{"compound": "hexagonal Mg2LaSmCu4", "space_group": "P-6m2", "system": "under uniaxial strain of -1% in the [0001] direction", "method": "PBEsol", "remark": "doubtful", "density of states within about 0.2 eV of the Fermi energy [states/eV per atom]": 1.687}
{"compound": "monoclinic C6H4BBrO2", "space_group": "C2/c", "system": "-1.5% isotropic strain within the (001) plane", "method": "r2SCAN+D3(BJ)", "remark": "doubtful", "hole effective mass mh* harmonically averaged over directions [mₑ]": 2.840}
{"compound": "C34H42N6NiS4", "space_group": "P-1", "system": "at 3 GPa", "method": "BEEF-vdW", "volume per atom [A^3/atom]": 9.1, "lab value": "C34H42N6NiS4 (P-1) at ambient pressure: volume 10.96 Å³/atom (296 K, diffraction)"}
{"compound": "CaPdPO6", "space_group": "P312", "system": "-1.2% biaxial strain in the (0001) plane", "method": "r2SCAN", "strain energy [meV/atom]": 3.783, "direction-averaged in-plane stress σip (positive for tension) [GPa]": -4.445}
{"compound": "Ag2GeSiTe4", "space_group": "Fmm2", "method": "PET-OMat-S (machine-learned potential)", "compression modulus [GPa]": 31}
{"compound": "triclinic C6H6I2N2O", "space_group": "P-1", "method": "rVV10", "remark": "doubtful", "hole effective mass mh* harmonically averaged over directions [mₑ]": 3.856}
{"compound": "ZrTiO4", "space_group": "P-421m", "method": "TASK", "hole effective mass mh* harmonically averaged over directions [mₑ]": 2.277}
{"compound": "rhombohedral MgV2TaO6", "space_group": "R3", "method": "PBEsol", "volume per atom [A^3/atom]": 10.6}
{"compound": "trigonal TiMoTaO6", "space_group": "P-31c", "method": "TASK", "magnetic moment [Bohr magnetons per atom]": 0.33}
{"compound": "Mg2PdAl", "space_group": "P4/mmm", "system": "-1.2% uniaxial strain along [100]", "method": "LAK", "density of states within about 0.2 eV of the Fermi energy [states/eV per atom]": 0.323, "average electron speed at the Fermi level [10⁵ m/s]": 9.415, "strain energy [meV/atom]": 0.304, "uniaxial tensile stress (negative in compression) [GPa]": -0.361}
{"compound": "orthorhombic SrCu3InS4", "space_group": "Ama2", "method": "PET-OMat-S (machine-learned potential)", "volume per atom [A^3/atom]": 20.5}
{"compound": "Co", "space_group": "R-3m", "method": "r2SCAN", "magnetic moment [Bohr magnetons per atom]": 1.78, "lab value": "Co (phase not stated): saturation moment per atom 1.72 μB (saturation, low temperature)"}